DFT results

When unstrained ZrMo2O8 (Pmn21) is measured, the volume is 17.87 Å³/atom (diffraction).
Task: estimate the DFT-r2SCAN result for orthorhombic zirconium(IV) molybdate (+2% uniaxial strain along [001]).
Answer: volume 18.3 Å³/atom

Q: What does r2SCAN-L give for rubidium hexachlorohafnate in P-3m1?
A: The volume is 27.8 Å³/atom.